DFT results

We ran PBE on the (100) facet of orthorhombic iridium monosilicide (11.1 Å thick layer) and found that its electronic DOS in a window of about ±0.2 eV centered on the Fermi energy is 0.635 states/eV per atom.
We ran PET-OMat-S (machine-learned potential) on the (100) facet of Si<sub>3</sub>CGe<sub>2</sub> in I-4m2 (3.6 Å thick layer) and found that its specific surface energy is 0.82 J m-2.
We ran LDA on In2SiS in R3m and found that its a is 4.256 Å, its unit-cell edge length c is 20.09 Å, its ρ<sub>calc</sub> is 4.582 g/cc, its mean distance to the closest neighbouring atom is 2.548 Å and its shortest interatomic distance d<sub>min</sub> is 2.510 Å.
When the (100) surface of Sr2HfTiO6 in I4/m (11.3 Å film) is calculated with PBE, the mean distance to the closest neighbouring atom is 2.057 Å, the slab thickness d between the centres of the outermost atoms is 10.52 Å and the shortest interatomic distance d<sub>min</sub> is 1.773 Å.
When the (0001) facet of In<sub>3</sub>Ni<sub>2</sub> in P-3m1 (10.7 Å thick layer) is calculated with r²SCAN (remark: doubtful: it includes the strain energy of another functional's geometry), the specific surface energy is 1.18 J m-2.
When the (11-20) facet of alpha-NaFeO2-type potassium bismuth sulfide (10.2 Å thick layer) is calculated with HSE06@PBE, the calculated lowest direct bandgap is 1.837 eV. Measurements on bulk KBiS2 (alloy, Fm-3m) find a band gap of 1.23 eV (diffuse reflectance).
We ran r²SCAN on the (100) facet of matlockite-type SrFBr in P4/nmm (4.2 Å thick layer) and found that its EA is 1.90 eV.
We ran SevenNet-l3i5 (machine-learned potential) on C<sub>N</sub> (next to 3 Al and 1 In) in Al<sub>3</sub>GaIn<sub>2</sub>N<sub>6</sub> in Cm (substituted fraction x = 1/18) and found that its ΔE<sub>sub</sub> is 3.43 eV.
We ran vdW-DF-cx on neutral V<sub>S</sub> in In<sub>4</sub>Te<sub>2</sub>SeS in P3m1 (relative to the pure elements, supercell of 32 atoms) (remark: doubtful: it includes the strain energy of another functional's geometry) and found that its energy of formation is 2.62 eV.
When Mo substituting for Bi (site 2 of 4) in Bi2Se in P-3m1 (12.5% Mo) is calculated with r²SCAN (remark: doubtful), the electronic DOS in a window of about ±0.4 eV centered on the Fermi energy is 0.350 states/eV per atom, the total magnetic moment per cell is 2.596 μ_B and the max. atomic spin moment m<sub>s</sub> is 2.574 μ_B.
We ran PBEsol on SnGeCSi2 in Cm (remark: doubtful: the cell and its end members may not have kept one structure) and found that its excess enthalpy over a mechanical mixture of Cm SnGe<sub>2</sub>Si<sub>2</sub> and Cm SnC<sub>2</sub>Si<sub>2</sub> is 81.21 meV per atom.
When La<sub>Hf</sub> (site 2 of 2) in ordered Hf<sub>0.75</sub>Zr<sub>0.25</sub>O<sub>2</sub> in Amm2 (substituted fraction x = 1/6) is calculated with LAK, the calculated largest E<sub>g</sub> near the Fermi energy is 4.316 eV and the calculated highest occupied to lowest unoccupied eigenvalue gap is 0.219 eV.
We ran PET-OMat-S+D3(BJ) (machine-learned potential) on Te substituting for S (site 5 of 5) in Hf3S5Se in P3m1 (1 in 20) and found that its ΔE<sub>sub</sub> is 1.47 eV.
When the (100) facet of WTiO<sub>5</sub> in Pmn2<sub>1</sub> (3.8 Å thick layer) is calculated with r²SCAN, the EA is 4.12 eV.
We ran PBEsol on a 2D form of ordered Mg<sub>0.5</sub>Zn<sub>0.5</sub>Cl<sub>2</sub> and found that its EA is 3.25 eV.
We ran PBE on neutral O<sub>i</sub> in AlInSc<sub>2</sub>O<sub>6</sub> in R3 (relative to the pure elements, supercell of 40 atoms) and found that its energy of formation is 2.00 eV.